DFT results

PET-OMAD-S (machine-learned potential) run on AlNiLa in #189 finished: average volume per atom = 19 Å³/atom
DFT-r2SCAN run on In₄Al₈Fe₉ in #1 finished: average volume per atom = 15 Å³/atom
DFT-r2SCAN run on Mo₇Mn in #123 finished: net magnetic moment μ = 0.3 μ_B/atom
DFT-HSE06 run on InMg₇ in #187 (remark: doubtful: it includes the strain energy of another functional's geometry) finished: ΔHf = 0.0 eV/atom
DFT-r2SCAN run on Ca₅P₈ in #12, -1% (001) biaxial strain finished: hole effective mass (harmonic mean over directions) = 0.609 m0, ΔE vs. the undeformed cell = 1.892 meV/atom, mean biaxial stress (tension positive) = -1.301 GPa
r2SCAN+D3(BJ) run on C₁₂H₈N₂Te₄ in #2, under 1 GPa pressure finished: density of states within about 0.4 eV of the Fermi energy = 0.082 states/eV per atom
r2SCAN+D3(BJ) run on C₁₂H₄F₄Cl₂O₂ in #2, under 4 GPa pressure (remark: without LO-TO splitting) finished: highest phonon wavenumber at q = 0 (without LO–TO splitting) = 3250 1/cm
HSE06+D3 run on thiourea phase V (CH₄N₂S), under 3 GPa pressure finished: calculated minimum vertical band gap = 4.383 eV
DFT-r2SCAN run on HgCd₂Mg₃Te₆ in #8, under uniaxial strain of +3% in the [100] direction, other dimensions fixed finished: electron effective mass m* = 0.14 m0
DFT-PBEsol run on Ir2CoPdSi2 in P3m1, -2% biaxial strain in the (0001) plane finished: net magnetic moment μ = 0.1 μ_B/atom
EAM (force field) run on Ag₄Ni₃Mo in #160 finished: average volume per atom = 15 Å³/atom
DFT-HSE06 run on Mo₅Mn in #65 (remark: not the ground state) finished: ΔHf = 0.2 eV/atom
DFT-HSE06 run on Ga₂Se₂Te in #109, -0.75% (001) biaxial strain finished: a-axis lattice constant = 7.294 Å, c = 10.93 Å, density = 4.855 g cm⁻³, mean distance to the closest neighbouring atom = 2.454 Å, shortest center-to-vertex distance in the Te coordination polyhedron = 2.561 Å, maximum first-shell bond length around tellurium = 2.561 Å [experiment: unstrained Ga2Se2Te (I41md): a = 7.261, c = 10.72 Å (diffraction)]
DFT-r2SCAN run on ScGeBiTe4, sheet finished: hole effective mass (harmonic mean over directions) = 0.421 m0
DFT-HSE06 run on Heusler AlCo₂Nb in #225 finished: density of states within about 0.2 eV of the Fermi energy = 0.169 states/eV per atom, degree of spin polarisation around EF = 60.12 %, maximum spin magnetic moment on a single atom = 1.356 Bohr magnetons [experiment: ordered moment 0.67 μB (for Co)]
SOGGA run on L10 CoPt in P4/mmm finished: average volume per atom = 13 Å³/atom [experiment: volume 13.34 Å³/atom (diffraction)]